Calculated properties

cubic RhHgTl3 [Pm-3m, no. 221] was studied in Eliashberg theory (on r²SCAN's linear response, with PBEsol's spin-orbit correction), where its r2SCAN λ⟨ω²⟩ with spin-orbit correction where applied equals 31 meV² and its ω_log (r2SCAN, with any SOC correction) equals 4.1 meV.
rhombohedral Li4F3 [R-3m, no. 166] was studied in r²SCAN+rVV10, where its mean atomic volume equals 9.5 Å³ per atom.
tetragonal LiCaAl3N4 [I4_1/a, no. 88] was studied in HSE06, where its calculated minimum direct energy gap equals 4.56 eV, its volumetric mass density equals 3.08 g/cm³ and its E_hull (compound itself excluded from the hull) equals 12 meV/atom.
Within r²SCAN+D4, Ga4TeSe3 [P63mc] is found to have a heat of formation of -0.59 eV atom⁻¹.
Within r²SCAN, without spin-orbit coupling, over all directions, perovskite BiRhO3 is found to have an electron band mass of 1.99 m_e.
orthorhombic MgCr2V2S8 [Imm2, no. 44] (element: S) was studied in r²SCAN, where its average S 2p3/2 screening shift equals 0.16 eV.
The (100) surface of orthorhombic Ca2CdSb2 [Pnma, no. 62] was studied in r²SCAN+rVV10, where its surface formation energy equals 0.57 J/m².
Within r²SCAN+rVV10, TlSbP2Se6 [P21] is found to have a calculated E_g of 1.68 eV. When TlSbP2Se6 (P21) is measured, the band gap is 1.68 eV (powder, diffuse reflectance).
Within r²SCAN, orthorhombic SrLaIr [Pnma, no. 62] is found to have a calculated E_g of 0.00 eV.
BaSn3O4 [P-62c] (carriers: holes) was studied in PBEsol, with HSE06's band energies, where its hole mobility μ_h along the most favorable axis, calculated with full matrix elements equals 21 cm²/(V s), its hole mobility perpendicular to the c axis in a tetragonal, trigonal or hexagonal crystal equals 21 cm²/(V s), its hole mobility parallel to the c axis of a uniaxial crystal equals 20 cm²/(V s), its p-type weighted mobility μ_p(m_d*/m_0)^(3/2) equals 47 cm²/(V s), its hole transport lifetime τ_tr equals 13 fs and its magnitude of the Seebeck coefficient at a hole concentration of 10¹⁸ cm⁻³ in that model equals 520 uV/K.
rhombohedral Li2Ca2Cu15 [R-3m, no. 166] was studied in r²SCAN, where its volumetric mass density equals 6.67 g/cm³, its E_hull (compound itself excluded from the hull) equals -7 meV/atom, its cohesive energy (E_coh) equals 3.55 eV atom⁻¹ and its D(E_F) equals 0.31 per eV per atom.
Within derived from AMSET without the carriers' screening of phonons (r²SCAN's bands fitted to HSE06's, with spin-orbit coupling), and from the phonons' Boltzmann equation (r²SCAN+rVV10), Hg2Cd2ZnTe5 [I-4m2] is found to have a peak p-type ZT at 900 K with the lattice thermal conductivity scaled from 300 K of 1.74.